First-principles data

Si₃Ge₂Sn (P3m1), neutral missing tin atom, 24-atom cell by LDA -> density of states within about 0.4 eV of the Fermi level 0.268 states/eV per atom
Hf₃Zr₃C₂N₂ (P1), selenium-on-nitrogen substitution (next to 4 Hf and 2 Zr), 1 in 6 by AM05 -> density of states within about 0.4 eV of the Fermi level 0.485 states/eV per atom
Hf3VSe8 (C2/m), sheet, 2 layers by PBE+rVV10L (remark: doubtful) -> work function 5.3 eV
MoTe₂, ultrathin sheet by r²SCAN -> electron affinity 3.9 eV
Cu₂O (Pn-3m), (111) slab, 5.0 Å film by HSE -> computed band gap 2.0 eV; vs measured: bulk Cu2O (cuprite, Pn-3m): band gap 2.17 eV
KBr (R-3m), Ba substituting for K, under -2.4% of biaxial strain in the (111) plane, 6.25% Ba by GGA-PBEsol (remark: doubtful: the moment doesn't fit the electron count, so bands are partly filled on this k-mesh) -> net spin moment of the cell 0.742 μB, largest spin moment on one atom 0.085 μB
SnSiO₄ (Cmmm), nitrogen-on-oxygen substitution (next to 1 Si), under +0.8% of biaxial strain in the (001) plane ({001} on the underlying tetragonal axes), 1 in 16 by GGA-PBEsol -> net spin moment of the cell 1 μB
LiSbO₃ (R-3), (11-20) slab, 5.2 Å film by r²SCAN -> computed band gap 2.6 eV
PdNi (R-3m), (10-10) slab, 4.6 Å film by GGA-PBEsol -> density of states within about 0.2 eV of the Fermi level 1.675 states/eV per atom, spin polarisation near the Fermi level -76.25 %, largest spin moment on one atom 0.965 μB
ThCr2Si2-type BaRu₂As₂ (I4/mmm) by LDA -> density of states within about 0.2 eV of the Fermi level 0.348 states/eV per atom
NiRuSi₄ (P4/mmm) by WC (remark: doubtful: it includes the strain energy of another functional's geometry) -> energy of mixing from NiSi2 and RuSi2 in the Fm-3m structure -56.16 meV/atom
Bi₁₃O₂₀ (I23), tellurium-on-bismuth substitution (4-fold site), 1 in 13 by GGA-PBE -> density of states within about 0.4 eV of the Fermi level 0.000 states/eV per atom
2H-SnS₂, ultrathin sheet, 1 layer by LDA (VWN) -> computed band gap 1.4 eV; vs measured: SnS2 (P-3m1): band gap 2.27 eV (monolayer)
Ta₂O₅ (Cmmm), (010) slab, 19.5 Å film by RPBE -> ionization energy 5.4 eV
3R-MoSe₂ (R3m), ultrathin sheet, 1 layer by rev-vdW-DF2 -> electron affinity 4.0 eV
W3SSe5, sheet by PET-OMAD-S (machine-learned potential) -> energy of formation -0.6 eV/atom
CoPd2Ni5Si8 (Pm) by GGA-PBEsol -> volume 12 Å³/atom
GaAlInP₃ (P3m1), (11-20) slab, 5.9 Å film by PBEsol+D3(BJ) -> electron affinity 5.0 eV
β-Y₂Si₂O₇, neutral missing silicon atom, 33-atom cell by GGA-PBEsol -> mean outward shift of the defect site's first shell of neighbours -0.261 Å, largest shift of a host atom 1.616 Å
Cs₂Au₂Br₃Cl₃ (Fmm2), (110) slab, 12.0 Å film by vdW-DF2 (remark: doubtful: the k-mesh, or the interpolation on it, may be too coarse) -> ionization energy 6.6 eV
cubic SrSi₂, neutral missing silicon atom, 24-atom cell, Sr-rich by PET-OMAD-S (machine-learned potential) -> defect formation energy 0.3 eV
LiRuN (P6₃mc), under +1.6% of biaxial strain in the (0001) plane (on the ordered crystal's own axes) by GGA-PBEsol -> lattice constant a 3.212 Å, lattice constant c 8.441 Å
fluorite-type CoSi₂ (Fm-3m), (111) slab, 15.3 Å film by GGA-PBE -> density of states within about 0.2 eV of the Fermi level 0.470 states/eV per atom
Ge5Si (Imm2), (010) surface, 6.1 Å film, hydrogen-capped by PBE0@PBE -> electron affinity 2.6 eV
AgCd2CCl (Pm), Ni substituting for Ag, 1 in 6 by vdW-DF2 -> net spin moment of the cell 1 μB, largest spin moment on one atom 0.659 μB
GeSnO₄ (Cmmm) by MACE-MPA-0+D3(BJ) (machine-learned potential) -> energy of formation -1.9 eV/atom
wurtzite CdTe (P6₃mc), (10-10) slab, 11.9 Å film by r2SCAN+D4 -> computed smallest direct gap 1.659 eV; vs measured: CdTe (P63mc): band gap 1.47 eV (film, UV-Vis absorption)
1T-TiSe₂ by rev-vdW-DF2 -> volume 21 Å³/atom; vs measured: volume 21.80 Å³/atom (diffraction)
SnGeS2Se2 (Pm) by vdW-DF-cx (remark: doubtful: the gap is so narrow that the bands may be inverted) -> mean electron mass 0.39 m_e
AlN (Fm-3m), Mg substituting for Al, 1 in 27 by SevenNet-l3i5 (machine-learned potential) -> substitution energy 1.1 eV
In₂AsSb (P3m1), (11-20) slab, 6.7 Å film by GGA-PBEsol -> computed smallest direct gap 1.065 eV; vs measured: InAs0.50Sb0.50 (alloy, zinc blende, F-43m): band gap 0.11 eV (film, 5 K, magneto-infrared transmission)
Ba₃Sr₃Pb₂O₂ (P-4m2) by r²SCAN (remark: doubtful: it includes the strain energy of another functional's geometry) -> energy of formation -1.6 eV/atom